{"formula": "HfCrAl6", "sg": "P4/mmm", "xc": "r2SCAN", "volume [Å³/atom]": 15.9}
{"formula": "CdMgSe2", "sg": "P-4m2", "xc": "r2SCAN", "volume [Å³/atom]": 27.6}
{"formula": "Fe3Mg4CaP16O48", "sg": "P-1", "xc": "r2SCAN+U", "volume [Å³/atom]": 12.3}
{"formula": "Sr2InF7", "sg": "P21/c", "experimental value": "volume = 13.81 Å³/atom (diffraction)", "xc": "r2SCAN", "volume [Å³/atom]": 13.9}
{"formula": "Rh5Sc3B2", "sg": "P4/mbm", "experimental value": "volume = 13.68 Å³/atom (diffraction)", "xc": "r2SCAN", "volume [Å³/atom]": 13.8}
{"formula": "CuB4O7", "sg": "Cmcm", "xc": "r2SCAN+U+rVV10", "volume [Å³/atom]": 7.4}
{"formula": "SnBeCu2S4", "sg": "I-4", "xc": "r2SCAN", "volume [Å³/atom]": 18.4}
{"formula": "chalcopyrite AgGaS2", "sg": "I-42d", "experimental value": "volume = 21.15 Å³/atom (diffraction)", "xc": "HSE06+D3", "volume [Å³/atom]": 20.9}
{"formula": "La8Sc7RhO24", "sg": "P-1", "xc": "HSE06", "volume [Å³/atom]": 13.1}
{"formula": "chalcopyrite ZnSiP2", "sg": "I-42d", "xc": "HSE06+D3", "volume [Å³/atom]": 18.4}
{"formula": "GaWTi2", "sg": "P4/mmm", "xc": "r2SCAN+rVV10", "volume [Å³/atom]": 15.7}
{"formula": "Tc2Mg5", "sg": "I4/mmm", "xc": "r2SCAN", "volume [Å³/atom]": 19.1}
{"formula": "Nb2CF2", "sg": "P-3m1", "xc": "r2SCAN", "volume [Å³/atom]": 12.6}
{"formula": "Nd8YCr7O24", "sg": "P-1", "xc": "r2SCAN+U", "volume [Å³/atom]": 12.0}
{"formula": "SnSc2C", "sg": "P63/mmc", "xc": "r2SCAN", "volume [Å³/atom]": 18.2}
{"formula": "SnMgF4", "sg": "C2", "xc": "rev-vdW-DF2", "volume [Å³/atom]": 14.3}